Calculated properties

At the r2SCAN+U level, Fe2P2O7 [P21/c] shows a site magnetic moment (max.) of 3.44 μB, a μ_0M_s of 0.00 T and a magnetic energy difference ΔE = E_other − E_FM (lowest-energy other order) of -2 meV per magnetic atom.

According to r²SCAN, MoVCrO₇ [P1̄] has a site magnetic moment (max.) of 2.29 μB, a μ_0M_s of 0.00 T and a magnetic energy difference ΔE = E_other − E_FM (lowest-energy other order) of -7 meV per magnetic atom.

At the r²SCAN level, AgFeS2 [P1] shows a site magnetic moment (max.) of 3.48 μB, a μ_0M_s of 0.14 T and a magnetic energy difference ΔE = E_other − E_FM (lowest-energy other order) of -361 meV per magnetic atom.

At the r²SCAN level, ZnEu₂Sb₂ [Pmmn] shows a site magnetic moment (max.) of 6.87 μB, a μ_0M_s of 1.09 T, a magnitude of the spin polarisation of the Fermi-level density of states of 95 % and a magnetic energy difference ΔE = E_other − E_FM (lowest-energy other order) of 9 meV per magnetic atom.

According to r2SCAN+U, Bi2FeAlO6 [Pc] has a site magnetic moment (max.) of 3.89 μB, a μ_0M_s of 0.00 T and a magnetic energy difference ΔE = E_other − E_FM (lowest-energy other order) of -165 meV per magnetic atom.

According to r2SCAN+U, Mo₂BaO₄ [P2/c] has a site magnetic moment (max.) of 1.74 μB and a μ_0M_s of 0.00 T.

According to r2SCAN+U, orthoferrite SmFeO₃ [Pnma] (remark: 4f moments left out) has a site magnetic moment (max.) of 3.93 μB, a μ_0M_s of 0.00 T and a magnetic energy difference ΔE = E_other − E_FM (lowest-energy other order) of -218 meV per magnetic atom. Experiment gives it a saturation magnetisation of 0.0084 T (orthoferrite, weak net moment).

According to r²SCAN, Cd₄Zr₂O [R3̄m] has a site magnetic moment (max.) of 0.08 μB, a μ_0M_s of 0.04 T, a magnitude of the spin polarisation of the Fermi-level density of states of 45 % and a magnetic energy difference ΔE = E_other − E_FM (lowest-energy other order) of 2.8 meV per magnetic atom.

According to PBE, Mn₂Si [P3̄m1] has a site magnetic moment (max.) of 2.38 μB, a μ_0M_s of 0.02 T, a magnitude of the spin polarisation of the Fermi-level density of states of 69 % and a magnetic energy difference ΔE = E_other − E_FM (lowest-energy other order) of -295 meV per magnetic atom.

According to PBE, inverse spinel cobalt orthotitanate [Imma] has a site magnetic moment (max.) of 2.22 μB, a μ_0M_s of 0.03 T, a magnitude of the spin polarisation of the Fermi-level density of states of 20 % and a magnetic energy difference ΔE = E_other − E_FM (lowest-energy other order) of -67 meV per magnetic atom. In the lab, Co2TiO4 (alloy, Fd-3m) shows an ordered moment of 2.11 μB (for Co, 1.6 K, neutron powder diffraction).

According to r²SCAN, VNiSb2 [Pmma] has a site magnetic moment (max.) of 2.08 μB, a μ_0M_s of 0.00 T, a magnitude of the spin polarisation of the Fermi-level density of states of 0.0 % and a magnetic energy difference ΔE = E_other − E_FM (lowest-energy other order) of -275 meV per magnetic atom.

According to r²SCAN, AgCr2Se3Br [Ima2] has a site magnetic moment (max.) of 3.01 μB, a μ_0M_s of 0.44 T and a magnetic energy difference ΔE = E_other − E_FM (lowest-energy other order) of 37 meV per magnetic atom.

At the r2SCAN+U level, SrLa3MgNiO8 [Cm] (remark: the magnetic order is undecided) shows a site magnetic moment (max.) of 0.89 μB, a μ_0M_s of 0.00 T and a magnetic energy difference ΔE = E_other − E_FM (lowest-energy other order) of 0.0 meV per magnetic atom.

According to r2SCAN+rVV10, MnLiSb [P4₂22] has a site magnetic moment (max.) of 4.27 μB, a μ_0M_s of 0.00 T and a magnetic energy difference ΔE = E_other − E_FM (lowest-energy other order) of -253 meV per magnetic atom.

According to r²SCAN, OsTiLaO₆ [P2/m] has a site magnetic moment (max.) of 1.06 μB, a μ_0M_s of 0.00 T and a magnetic energy difference ΔE = E_other − E_FM (lowest-energy other order) of -98 meV per magnetic atom.

According to r2SCAN+rVV10, Ni₂NaRbF₆ [R32] has a site magnetic moment (max.) of 1.68 μB, a μ_0M_s of 0.00 T and a magnetic energy difference ΔE = E_other − E_FM (lowest-energy other order) of -98 meV per magnetic atom.

At the r2SCAN+rVV10 level, MnBiSe₂Br [Pnma] shows a site magnetic moment (max.) of 4.38 μB, a μ_0M_s of 0.00 T and a magnetic energy difference ΔE = E_other − E_FM (lowest-energy other order) of -26 meV per magnetic atom.

At the r2SCAN+rVV10 level, TcCl₄ (technetium tetrachloride) [P2/c] shows a site magnetic moment (max.) of 1.86 μB, a μ_0M_s of 0.00 T and a magnetic energy difference ΔE = E_other − E_FM (lowest-energy other order) of -14.2 meV per magnetic atom.

At the r2SCAN+U level, VCoO₃ [Cmcm] shows a site magnetic moment (max.) of 2.52 μB, a μ_0M_s of 0.66 T and a magnetic energy difference ΔE = E_other − E_FM (lowest-energy other order) of 6 meV per magnetic atom.

According to r2SCAN+U, KNaNi2O4 [Cm] has a site magnetic moment (max.) of 1.01 μB, a μ_0M_s of 0.00 T and a magnetic energy difference ΔE = E_other − E_FM (lowest-energy other order) of -5 meV per magnetic atom.

According to LDA, NbMn6P4 [P-6m2] has a site magnetic moment (max.) of 0.87 μB, a μ_0M_s of 0.40 T, a magnitude of the spin polarisation of the Fermi-level density of states of 66 % and a magnetic energy difference ΔE = E_other − E_FM (lowest-energy other order) of 10 meV per magnetic atom.

According to r2SCAN+U+rVV10, NaFe2Cl7 [C2/c] has a site magnetic moment (max.) of 3.99 μB, a μ_0M_s of 0.00 T and a magnetic energy difference ΔE = E_other − E_FM (lowest-energy other order) of -97 meV per magnetic atom.

According to r²SCAN, AlGa₂MnLa [I4̄m2] has a site magnetic moment (max.) of 3.85 μB, a μ_0M_s of 0.45 T, a magnitude of the spin polarisation of the Fermi-level density of states of 33 % and a magnetic energy difference ΔE = E_other − E_FM (lowest-energy other order) of 99.9 meV per magnetic atom.

According to r²SCAN, BeEu₃ON₂ [P4/mmm] has a site magnetic moment (max.) of 6.67 μB, a μ_0M_s of 2.20 T, a magnitude of the spin polarisation of the Fermi-level density of states of 83 % and a magnetic energy difference ΔE = E_other − E_FM (lowest-energy other order) of 9 meV per magnetic atom.

According to r2SCAN+U, VO₂ (vanadium dioxide) [C2/m] has a site magnetic moment (max.) of 0.81 μB, a μ_0M_s of 0.28 T and a magnetic energy difference ΔE = E_other − E_FM (lowest-energy other order) of 2 meV per magnetic atom.

At the r²SCAN level, Co2Zn3 [P4132] shows a site magnetic moment (max.) of 1.68 μB, a μ_0M_s of 0.59 T, a magnitude of the spin polarisation of the Fermi-level density of states of 30 % and a magnetic energy difference ΔE = E_other − E_FM (lowest-energy other order) of 70 meV per magnetic atom.

At the PBE level, MnLa₂I [P6̄m2] shows a site magnetic moment (max.) of 3.79 μB, a μ_0M_s of 0.32 T, a magnitude of the spin polarisation of the Fermi-level density of states of 33 % and a magnetic energy difference ΔE = E_other − E_FM (lowest-energy other order) of 3.3 meV per magnetic atom.

According to r²SCAN, MnCrO3 [Pbcn] has a site magnetic moment (max.) of 3.14 μB, a μ_0M_s of 0.00 T and a magnetic energy difference ΔE = E_other − E_FM (lowest-energy other order) of -47.9 meV per magnetic atom.

According to r2SCAN+U, MnCl₃ (manganese(III) chloride) [R3̄] has a site magnetic moment (max.) of 4.23 μB, a μ_0M_s of 0.52 T and a magnetic energy difference ΔE = E_other − E_FM (lowest-energy other order) of 45 meV per magnetic atom.

At the r²SCAN level, YScCu2Zn [P42/mnm] shows a site magnetic moment (max.) of 0.05 μB, a μ_0M_s of 0.03 T, a magnitude of the spin polarisation of the Fermi-level density of states of 0.0 % and a magnetic energy difference ΔE = E_other − E_FM (lowest-energy other order) of 1 meV per magnetic atom.

According to r2SCAN+U, PbV3O6(PO4) [Pna21] (remark: the magnetic order is undecided) has a site magnetic moment (max.) of 0.78 μB and a μ_0M_s of 0.11 T.

According to r2SCAN+rVV10, Rb2V2OS2 [I4/mmm] has a site magnetic moment (max.) of 1.98 μB, a μ_0M_s of 0.00 T and a magnetic energy difference ΔE = E_other − E_FM (lowest-energy other order) of -317 meV per magnetic atom.